Crystal, Symmetry, Theory, Result, lab value
cerium manganese rhodium oxide CeMn3Rh4O12, Im-3, r2SCAN+U, calculated least direct gap 0.27 eV, -
perchlorate of potash, I-42m, PBE, formation energy -0.63 eV/atom, "KClO4 (orthorhombic, Pnma): formation enthalpy = -433.5 kJ/mol (298 K)"
ThOBr, P4/nmm, r2SCAN+rVV10, density 8.55 g/cm³; cohesive energy 6.33 eV/atom; states at Fermi level 0.511 per eV per atom, -
potassium chromate(V), I-42m, PBE, volume 20.6 Å³/atom, -
cesium barium tantalum sulfide CsBaTa2S6, P21/m, r2SCAN, volume 26.0 Å³/atom, -
Mn3Co3SiAs2, P-62m, PBE, volume 12.6 Å³/atom, -
TlCuHfSe3, Cmcm, HSE06, calculated least direct gap 1.28 eV, -
SiNH, Pmn21, r2SCAN, calculated least direct gap 5.44 eV, -
sodium titanium oxide Na2TiO3, Cc, HSE06, net magnetic moment 0.00 μB/atom, -
thallium lutetium selenide TlLuSe2, P63/mmc, r2SCAN, net magnetic moment 0.00 μB/atom, -
As8P8Te4, P-1, DD-RSH-CAM with spin-orbit coupling, calculated band gap 1.86 eV, -
barium hafnium selenide Ba2HfSe4, Cmce, r2SCAN+D3, net magnetic moment 0.00 μB/atom, -
intermetallic ErCoSn, Pnma, PBE, volume 19.6 Å³/atom, volume = 19.81 Å³/atom (diffraction)
Na6OTe2, Fm-3m, r2SCAN+rVV10, volume 24.3 Å³/atom, -
rubidium hexafluororuthenate(V), R-3, r2SCAN+rVV10, largest atomic moment 1.62 μB; magnetisation 0.00 T; lead of parallel spins over the best other order -2 meV per magnetic atom, -
tantalum niobium carbide TaNbC2, P63/mmc, r2SCAN, net magnetic moment 0.00 μB/atom, -
lutetium silver telluride LuAgTe2, P-421m, HSE06, calculated least direct gap 1.46 eV, -
manganese(II) molybdate, C2/m, r2SCAN+rVV10, formation energy -2.16 eV/atom, "MnMoO4 (monoclinic, C2/m): formation enthalpy = -1191.6 kJ/mol (298 K)"
nickel(II) metaborate, C2/c, PBE, volume 7.9 Å³/atom, -
intermetallic Li5Sn, P6/mmm, r2SCAN, states at Fermi level 0.416 per eV per atom, -
lithium gold chloride Li2AuCl3, C222, HSE06, formation energy -1.38 eV/atom, -
K2Zn3InAs4, Cm, r2SCAN+rVV10, net magnetic moment 0.00 μB/atom, -
intermetallic TaNb2Os4Ir, P2/m, r2SCAN, density 17.62 g/cm³; cohesive energy 7.85 eV/atom; states at Fermi level 0.413 per eV per atom, -
yttrium iridium boride Y2Ir5B4, Fmmm, r2SCAN, bulk modulus 232 GPa, -